Task: estimate the vdW-DF3-opt2 result for KLiBeTe2 (space group P3m1) (remark: without LO-TO splitting).
Answer: highest optical phonon frequency at Γ 460 1/cm

Task: estimate the PBEsol result for FrRb2Ag3As2 (space group R-3m) (remark: without LO-TO splitting).
Answer: highest optical phonon frequency at Γ 236 1/cm

Task: estimate the PET-OMAD-S (machine-learned potential) result for MgPtRhSc (space group F-43m, no. 216) (remark: without LO-TO splitting).
Answer: highest optical phonon frequency at Γ 301 1/cm

Q: What does r2SCAN give for O6SrW2 (space group C2/m, no. 12) (-1.5% equibiaxial strain in (001)) (remark: without LO-TO splitting)?
A: The highest optical phonon frequency at Γ is 785 1/cm.

Task: estimate the r2SCAN result for tetragonal barium molybdate (-0.75% equibiaxial strain in (001)) (remark: without LO-TO splitting).
Answer: highest optical phonon frequency at Γ 910 1/cm
Experiment gives unstrained BaMoO4 (I41/a) a highest zone-centre phonon of 892 cm⁻¹ (spontaneous Raman).

Task: estimate the PBEsol result for CuIrSc2 (space group Fm-3m, no. 225) (remark: without LO-TO splitting).
Answer: highest optical phonon frequency at Γ 268 1/cm

Q: What does HSE06 give for Ga2La (space group I4_1/amd, no. 141) (remark: without LO-TO splitting)?
A: The highest optical phonon frequency at Γ is 239 1/cm.

Task: estimate the HISS result for CaIrN (space group P4_2/mmc, no. 131) (remark: doubtful: it relaxed to a cell whose proportions differ from the given one's by over 8%; without LO-TO splitting).
Answer: highest optical phonon frequency at Γ 929 1/cm

Task: estimate the PET-OMAD-S (machine-learned potential) result for LaSiZn (space group P-6m2, no. 187) (+1% equibiaxial strain in (0001)) (remark: without LO-TO splitting).
Answer: highest optical phonon frequency at Γ 306 1/cm

Task: estimate the PBEsol result for Ruddlesden-Popper strontium orthotitanate (space group I4/mmm, no. 139) (shear strain of +1.5% between the [100] and [001] directions) (remark: without LO-TO splitting).
Answer: highest optical phonon frequency at Γ 558 1/cm
Experiment gives unstrained Sr2TiO4 (I4/mmm) a highest zone-centre phonon of 578 cm⁻¹ (powder, Raman).

Task: estimate the PBEsol result for Ca2GaPt2 (space group Immm, no. 71) (remark: without LO-TO splitting).
Answer: highest optical phonon frequency at Γ 227 1/cm

Q: What does r2SCAN+D3(BJ) give for HfI6Ru (space group P-31m, no. 162) (remark: without LO-TO splitting)?
A: The highest optical phonon frequency at Γ is 198 1/cm.

Task: estimate the PBEsol result for Al3BN4 (space group P-43m, no. 215) ((110) biaxial strain, ε∥ = +1%, ε⊥ = 0) (remark: without LO-TO splitting).
Answer: highest optical phonon frequency at Γ 747 1/cm

Task: estimate the PBEsol result for ordered AlAs0.2Sb0.8 (space group I-4m2, no. 119) (remark: without LO-TO splitting).
Answer: highest optical phonon frequency at Γ 343 1/cm

Task: estimate the r2SCAN result for Mn2VO4 (space group C2/m) (remark: not the ground state; without LO-TO splitting).
Answer: highest optical phonon frequency at Γ 647 1/cm

Q: What does HSE06 give for rutile stannic oxide (-3.6% equibiaxial strain in (100)) (remark: without LO-TO splitting)?
A: The highest optical phonon frequency at Γ is 797 1/cm.
When unstrained SnO2 (rutile, P42/mnm) is measured, the highest zone-centre phonon is 782 cm⁻¹ (single crystal, B2g, Raman active).

Task: estimate the PBEsol result for CsF2 (space group I4/mmm, no. 139) (shear strain of +3.6% between the [110] and [001] directions) (remark: doubtful: the differences between the cells may be largely numerical noise or rounding; without LO-TO splitting).
Answer: highest optical phonon frequency at Γ 302 1/cm

Q: What does PET-MAD-S 1.6+D3(BJ) (machine-learned potential) give for AgF6NaPt (space group P312, no. 149) (remark: without LO-TO splitting)?
A: The highest optical phonon frequency at Γ is 569 1/cm.

Task: estimate the LDA result for Li2CdI4 (space group P-42m) (+2.4% biaxial strain in the (001) plane, other dimensions held) (remark: without LO-TO splitting).
Answer: highest optical phonon frequency at Γ 314 1/cm

Q: What does PBEsol give for ordered In0.125Sc0.125Al0.75N (space group P3m1, no. 156) (remark: without LO-TO splitting)?
A: The highest optical phonon frequency at Γ is 833 1/cm.

Task: estimate the r2SCAN+D3(BJ) result for SrO4Br2 (space group Ccce) (remark: without LO-TO splitting).
Answer: highest optical phonon frequency at Γ 753 1/cm

Q: What does PBEsol give for Cr2V (space group I4/mmm, no. 139) (remark: without LO-TO splitting)?
A: The highest optical phonon frequency at Γ is 359 1/cm.

Q: What does PBEsol give for AgCd2Pt (space group P4/mmm, no. 123) (remark: without LO-TO splitting)?
A: The highest optical phonon frequency at Γ is 163 1/cm.

Task: estimate the r2SCAN result for AgAl3Au5Zr3 (space group Imm2, no. 44) (remark: without LO-TO splitting).
Answer: highest optical phonon frequency at Γ 256 1/cm

Task: estimate the rigid-ion Morse (force field) result for MgSnO3 (magnesium metastannate) (space group Cmcm, no. 63) (remark: without LO-TO splitting).
Answer: highest optical phonon frequency at Γ 747 1/cm

Task: estimate the PBEsol result for AgH3N3C3O3Cl (space group R3m, no. 160) (remark: without LO-TO splitting).
Answer: highest optical phonon frequency at Γ 3157 1/cm

Task: estimate the PET-OMat-S (machine-learned potential) result for CoInMn2 (space group F-43m, no. 216) (remark: not the ground state; without LO-TO splitting).
Answer: highest optical phonon frequency at Γ 233 1/cm

Task: estimate the PBEsol result for Co4N (space group Pm-3m) (-3% biaxial strain in the (111) plane) (remark: without LO-TO splitting).
Answer: highest optical phonon frequency at Γ 696 1/cm

Task: estimate the SevenNet-l3i5 (machine-learned potential) result for Bi4O4Te3 (space group Amm2, no. 38) (lattice fixed to that of Bi4Se3O4) (remark: without LO-TO splitting).
Answer: highest optical phonon frequency at Γ 399 1/cm

Task: estimate the PET-OMAD-S (machine-learned potential) result for ordered Cd0.75Zn0.25Pt (space group I4/mmm, no. 139) (remark: without LO-TO splitting).
Answer: highest optical phonon frequency at Γ 193 1/cm

Q: What does PBEsol give for Pb2CdSnTe4 (space group R3m) (remark: without LO-TO splitting)?
A: The highest optical phonon frequency at Γ is 129 1/cm.

Q: What does r2SCAN give for AgZnAlSe3 (space group Cm) (remark: without LO-TO splitting)?
A: The highest optical phonon frequency at Γ is 386 1/cm.